DFT results

[SevenNet-0+D3(BJ) (machine-learned potential)] γ-GaSe (R3m), +2% biaxial strain in the (0001) plane (remark: without LO-TO splitting): ω_max(Γ) = 275 cm^-1 [experiment: unstrained GaSe (γ, R3m): highest zone-centre phonon = 307.4 cm⁻¹ (single crystal, 298 K, A1 mode, Raman scattering)]
[PBEsol] B2 RuGa (Pm-3m) (remark: without LO-TO splitting): ω_max(Γ) = 223 cm^-1
[LDA] AlBN₂ (#156) (remark: without LO-TO splitting): ω_max(Γ) = 1036 cm^-1
[PET-MAD-S 1.6 (machine-learned potential)] CdTl₂GeTe₄ (#121), -1% [001] uniaxial strain (remark: without LO-TO splitting): ω_max(Γ) = 218 cm^-1
[PBE] ZnCdMgO₃ (#156), +1.5% [0001] uniaxial strain (remark: without LO-TO splitting): ω_max(Γ) = 558 cm^-1
[PET-MAD-S 1.6 (machine-learned potential)] Ge₃SSe₂ (#71) (remark: without LO-TO splitting): ω_max(Γ) = 174 cm^-1
[CHGNet 0.3.0 (machine-learned potential)] VTi₂HfO₈ (#47) (remark: without LO-TO splitting): ω_max(Γ) = 798 cm^-1
[rev-vdW-DF2] h-BN (P63/mmc), -1% biaxial strain in the (0001) plane (remark: without LO-TO splitting): ω_max(Γ) = 1402 cm^-1 [experiment: unstrained BN (hexagonal, P63/mmc): highest zone-centre phonon = 1370 cm⁻¹ (Lorentz oscillator parameters from literature infrared data)]
[rigid-ion Morse (force field)] ZnMgSiO₄ (#24) (remark: without LO-TO splitting): ω_max(Γ) = 901 cm^-1
[PET-OMat-S (machine-learned potential)] Ni₂LuGe₂ (#139) (remark: without LO-TO splitting): ω_max(Γ) = 265 cm^-1
[MACE-MPA-0 (machine-learned potential)] LuLaO₃ (#194) (remark: without LO-TO splitting): ω_max(Γ) = 576 cm^-1
[PBE] InNaO₂ (#166) (remark: without LO-TO splitting): ω_max(Γ) = 460 cm^-1
[PBEsol] Ni2ZnGe (Fm-3m), at 6 GPa (remark: without LO-TO splitting): ω_max(Γ) = 237 cm^-1
[SevenNet-l3i5 (machine-learned potential)] rhombohedral Sb (remark: without LO-TO splitting): ω_max(Γ) = 150 cm^-1 [experiment: highest zone-centre phonon = 149.8 cm⁻¹ (A7 (Sb-I), 300 K, Raman spectroscopy)]
[SevenNet-0 (machine-learned potential)] HgZnSeTe (#25), +0.5% (100) biaxial strain (remark: without LO-TO splitting): ω_max(Γ) = 157 cm^-1
[PBE+D4] delafossite InAgO₂ (#166) (remark: without LO-TO splitting): ω_max(Γ) = 590 cm^-1 [experiment: highest zone-centre phonon = 614 cm⁻¹ (3-layer polytype, powder, Raman)]
[vdW-DF] AlInO₃ (#74) (remark: without LO-TO splitting): ω_max(Γ) = 677 cm^-1
[PET-OMat-S (machine-learned potential)] Ru2GeSi (P4/mmm) (remark: without LO-TO splitting): ω_max(Γ) = 399 cm^-1
[PBE] Al3InP4 (P-43m) (remark: without LO-TO splitting): ω_max(Γ) = 413 cm^-1
[PET-OMat-S (machine-learned potential)] FeMnTi₂ (#123) (remark: without LO-TO splitting): ω_max(Γ) = 335 cm^-1
[PBE] AlGaNP (#25) (remark: without LO-TO splitting): ω_max(Γ) = 551 cm^-1
[SevenNet-l3i5 (machine-learned potential)] Al₂YLaO₆ (#123), +0.8% [001] uniaxial strain (remark: without LO-TO splitting): ω_max(Γ) = 751 cm^-1
[LDA] Al₃P₂As (#156), -1.5% [0001] uniaxial strain (remark: without LO-TO splitting): ω_max(Γ) = 449 cm^-1
[PBEsol] HfSeTe, sheet (remark: without LO-TO splitting): ω_max(Γ) = 212 cm^-1
[PBEsol] Sn₂Pd₄Au₃ (#164) (remark: without LO-TO splitting): ω_max(Γ) = 185 cm^-1
[PBEsol] B1 InN, -0.75% (001) biaxial strain (remark: without LO-TO splitting): ω_max(Γ) = 303 cm^-1 [experiment: InN (F-43m): highest zone-centre phonon = 457 cm⁻¹ (film, Raman scattering)]
[PBEsol] ReTe2, sheet, on the lattice of WTe2 (remark: without LO-TO splitting): ω_max(Γ) = 193 cm^-1
[r2SCAN+rVV10] cubic SrTiO3 (Pm-3m) (remark: without LO-TO splitting): ω_max(Γ) = 543 cm^-1 [experiment: highest zone-centre phonon = 546 cm⁻¹ (cubic perovskite, earlier experimental reports)]
[PBE+D3(BJ)+SOC] Se (#152) (remark: without LO-TO splitting): ω_max(Γ) = 198 cm^-1 [experiment: highest zone-centre phonon = 237 cm⁻¹ (trigonal, A1 Raman)]
[LDA] ZnCdMg₂O₄ (#123) (remark: without LO-TO splitting): ω_max(Γ) = 587 cm^-1
[PBEsol] AlInBN₃ (#156) (remark: without LO-TO splitting): ω_max(Γ) = 1096 cm^-1
[r²SCAN] GaCaGeH (#156), (0001) in-plane biaxial strain of +2%, no out-of-plane cell relaxation (remark: without LO-TO splitting): ω_max(Γ) = 1243 cm^-1